cubic perovskite cesium tin iodide by PET-OMAD-S (machine-learned potential) -> cell volume per atom 45.8 Å3/atom [measured: CsSnI3 (Pnma): volume 43.59 Å³/atom (300 K, diffraction)]
PbSiP2 (P3m1), at 8 GPa by PBE+D3(BJ) -> cell volume per atom 21.2 Å3/atom
zinc aluminum selenide (ZnAl2Se4) (I-4, tetragonal), ε_[001] = -1%, uniaxial by PET-OMat-S (machine-learned potential) -> cell volume per atom 24.8 Å3/atom [measured: unstrained ZnAl2Se4 (I-4): volume 23.58 Å³/atom (diffraction)]
HfO8Ti2Zr (Pm, monoclinic) by PBE -> cell volume per atom 12.0 Å3/atom
Al7NiPt2Ru4 (P4mm, tetragonal), 8 GPa by PET-OMat-S (machine-learned potential) -> cell volume per atom 13.1 Å3/atom
ordered Na0.8Li0.2Br (I4/mmm, tetragonal), ε_[001] = +0.5%, uniaxial by PBE -> cell volume per atom 26.4 Å3/atom
CoAl3 (P4/mmm), +0.8% biaxial strain in the (001) plane by PET-OMat-S (machine-learned potential) -> cell volume per atom 14.4 Å3/atom
MoSiTi (P-62m, hexagonal) by PBEsol -> cell volume per atom 14.7 Å3/atom
AlGaO3 (Pm-3m, cubic) by PBE -> cell volume per atom 9.9 Å3/atom
Ni2Pt (I4/mmm, tetragonal), ε_[110] = -0.8%, uniaxial by MEAM (force field) (remark: doubtful: it relaxed to a cell whose proportions differ from the given one's by over 8%) -> cell volume per atom 12.5 Å3/atom
AlGaInO6Sc (R3, rhombohedral), -1.5% (0001) biaxial strain by PBE -> cell volume per atom 10.6 Å3/atom
MnPb2Si2Ta (C2/m, monoclinic) by PBEsol -> cell volume per atom 19.0 Å3/atom